DFT results

[PBEsol] Ru5Cu2Al7 in P4/mmm: lattice constant a = 3.018 Å, c lattice constant = 20.16 Å
[PBEsol] Cs2Mg2Br3I3 in Pm, Te substituting for I (site 1 of 3), 11.1% Te: lattice constant a = 7.860 Å, b = 6.761 Å, c lattice constant = 7.924 Å, average distance from the impurity site to the 2 nearest atoms = 2.853 Å, volume change per atom = -0.549 %
[PBE+D3(BJ)] SnVS2Se2 in Pm, #6: lattice constant a = 5.700 Å, b = 3.463 Å, c lattice constant = 6.482 Å, theoretical density = 5.085 g/cm³, nearest-neighbor distance averaged over all atoms = 2.448 Å, cell angle beta (conventional cell) = 91.83 deg
[r2SCAN] Sn6Ge3Si5 in Cm, #8, substitutional antimony impurity at the tin site (site 2 of 6), 16.7% Sb-doped: lattice constant a = 18.54 Å, b = 4.257 Å, c lattice constant = 10.11 Å, average distance from the impurity site to the 4 nearest atoms = 2.791 Å, volume change per atom = 0.473 %
[PBE+D3(BJ)] SnZrS2Se2 in P3m1, #156: lattice constant a = 3.714 Å, c lattice constant = 11.77 Å
[PBEsol] Ni2MnIn in Fm-3m: lattice constant a = 5.957 Å [expt.: a = 6.075 Å (diffraction)]
[PBEsol] WMo3 in Immm, Ta substituting for Mo (next to 6 Mo and 2 W), 16.7% Ta: lattice constant a = 3.153 Å, b = 4.457 Å, c lattice constant = 8.928 Å, average distance from the impurity site to the 8 nearest atoms = 2.740 Å, volume change per atom = 1.562 %
[PBE+D3(BJ)] WMoSe4 in C2/m, Bi substituting for Mo, 1 in 4: lattice constant a = 25.92 Å, b = 3.373 Å, c lattice constant = 5.864 Å, average distance from the impurity site to the 6 nearest atoms = 2.758 Å, volume change per atom = 5.131 %
[r2SCAN] Hf4CN2 in I4/mmm: lattice constant a = 4.531 Å, c lattice constant = 9.244 Å
[PBE] PbSi2N4 in I-42d, #122, substitutional antimony impurity at the lead site, sublattice concentration 1/4: lattice constant a = 6.919 Å, c lattice constant = 7.027 Å, average distance from the impurity site to the 4 nearest atoms = 2.011 Å, volume change per atom = -0.265 %
[PBE] Si: lattice constant a = 5.469 Å, theoretical density = 2.281 g/cm³, nearest-neighbor distance averaged over all atoms = 2.368 Å, d_min (non-H atoms only) = 2.368 Å [expt.: a = 5.43 Å (face-centred cubic), density 2.33 g/cm³ (diamond type)]
[PBEsol] InMg5 in P-62m, #189: lattice constant a = 5.528 Å, c lattice constant = 5.063 Å, theoretical density = 2.929 g/cm³, nearest-neighbor distance averaged over all atoms = 3.128 Å, closest atom–atom distance = 3.125 Å
[PBEsol] ordered CdSe0.5Te0.5 in R3m, #160: lattice constant a = 4.453 Å, c lattice constant = 21.82 Å
[PBE+D3(BJ)] In2TeSe in P1: lattice constant a = 4.296 Å, b = 6.421 Å, c lattice constant = 17.58 Å
[PBE] RbHg4As3 in P4/mmm, Se substituting for As (1-fold site), 16.7% Se: lattice constant a = 5.287 Å, c lattice constant = 8.342 Å, average distance from the dopant atom to the nearest neighboring atom = 2.433 Å, volume change per atom = 5.292 %
[PBEsol] Au2AlSn in P-6m2: lattice constant a = 4.100 Å, c lattice constant = 5.569 Å, theoretical density = 11.05 g/cm³, nearest-neighbor distance averaged over all atoms = 2.706 Å, closest atom–atom distance = 2.666 Å